According to DFT-r2SCAN, CsCuFe₂S₄ in C2 has a calculated band gap of 1.0 eV. According to r2SCAN+U, Fe₃VO₆ in P1 has a largest atomic moment of 3.90 μB and a magnetisation of 0.00 T. At the DFT-r2SCAN level, KSr2Ga6 in P6/mmm shows a density of 4.39 g/cm³, an energy above competing phases of 56 meV/atom, a cohesive energy of 2.81 eV/atom and a states at Fermi level of 0.40 per eV per atom. According to DFT-r2SCAN, Cs₂HgPdF₆ in P4/mmm has a density of 6.33 g/cm³ and a cohesive energy of 3.29 eV/atom. According to DFT-r2SCAN, KLi₂P in Fm3̄m has a formation energy of -0.5 eV/atom. In experiments on KCuZnS2 (tetragonal, I4/mmm), the density is 3.78 g/cm³ (calculated from X-ray cell). At the DFT-r2SCAN level, KCuZnS₂ in I4̄m2 shows a density of 3.86 g/cm³, an energy above competing phases of 21 meV/atom and a cohesive energy of 3.33 eV/atom. In the lab, HgTe (F-43m) shows a band gap of 0 eV (a semimetal, at an unstated temperature). According to DFT-PBE, cinnabar-type mercury(II) telluride has a calculated band gap of 0.6 eV. According to r2SCAN+rVV10, MnTa₂NbS₈ in Pmm2 has a formation energy of -1.1 eV/atom. At the DFT-PBE level, Th2AsI2 in R-3m shows a density of 7.07 g/cm³, an energy above competing phases of -48 meV/atom, a cohesive energy of 4.89 eV/atom and a states at Fermi level of 0.62 per eV per atom. In experiments on BaTeO3 (P21/m), the band gap is 3.7 eV (powder, diffuse reflectance). According to DFT-r2SCAN, BaTeO3 in R3m has a calculated band gap of 2.4 eV. At the DFT-r2SCAN level, Sr₂LaSiCl₃ in P4/mmm shows a volume of 32 Å³/atom. According to DFT-PBE, Pa₅U₂N₁₂ in P1̄ has a density of 10.85 g/cm³, an energy above competing phases of -47 meV/atom, a cohesive energy of 7.45 eV/atom and a states at Fermi level of 0.32 per eV per atom. At the r2SCAN+rVV10 level, Rb₃PdF₅ in P4/mbm shows a bulk modulus of 31 GPa. According to DFT-r2SCAN, RbFe₂Pd₂As₂ in C2/m has a magnetic moment of 0.0 μB/atom. At the the learned potential PET-OMATPES, at its own relaxed structure and not DFT's level, BaFe₅As₃ in P2₁/m shows a volume in a learned potential, at its own relaxed structure of 17.67 Å³ per atom, a formation energy in a learned potential, at its own relaxed structures of -0.285 eV per atom and an energy above rivals in a learned potential, at its own relaxed structures of 73 meV per atom. At the r2SCAN0 level, Cs₂SrF₄ in I4/mmm shows a volume of 24 Å³/atom. At the r2SCAN+rVV10 level, Li₂HgSI₂ in Cmc2₁ shows a magnetic moment of 0.0 μB/atom. At the DFT-r2SCAN level, Zr₅RuSb₃ in P6₃/mcm shows a volume of 21 Å³/atom. At the DFT-r2SCAN level, LuNi₅ in P6/mmm shows a bulk modulus of 172 GPa. At the DFT-PBE level, C15 TaBe₂ shows a magnetic moment of 0.0 μB/atom. At the r2SCAN+rVV10 level, MnSI in Pmmn shows a density of 4.51 g/cm³, an energy above competing phases of 60 meV/atom, a cohesive energy of 3.41 eV/atom and a states at Fermi level of 0.61 per eV per atom. According to DFT-PBE, Na4SnO3 in P-1 has a formation energy of -1.4 eV/atom. At the DFT-r2SCAN level, Cu₄Mn₇O₁₆ in P2/m shows a formation energy of -1.7 eV/atom. At the r2SCAN+U level, MnSnO₄ in Cmmm shows a largest atomic moment of 2.65 μB, a magnetisation of 0.00 T and a lead of parallel spins over the best other order of -3.6 meV per magnetic atom. At the DFT-PBE level, Sn3Se4 in Pbam shows a formation energy of -0.4 eV/atom. At the DFT-HSE06 level, Rb2OsO2Br4 in I4/mmm shows a calculated least direct gap of 2.88 eV. At the DFT-r2SCAN level, WOsAl₂Si₂ in P4/mmm shows a formation energy of -0.4 eV/atom. According to DFT-PBE, YHfNbO6 in Cc has a formation energy of -3.2 eV/atom. According to DFT-PBE, LuSF in P4/nmm has a magnetic moment of 0.0 μB/atom. According to r2SCAN+U, potassium tetrafluoroferrate(III) (KFeF₄) in Cmcm has a density of 3.10 g/cm³ and an energy above competing phases of -13 meV/atom. According to DFT-HSE06, Cs₂NaLaAs₂ in P4₂/nmc has a calculated band gap of 1.9 eV. At the DFT-r2SCAN level, Gd₂Pd₄PtHg in Cmmm shows a largest atomic moment of 7.02 μB, a magnetisation of 0.00 T, a size of the spin polarisation at Fermi level of 0.0 % and a lead of parallel spins over the best other order of -5 meV per magnetic atom.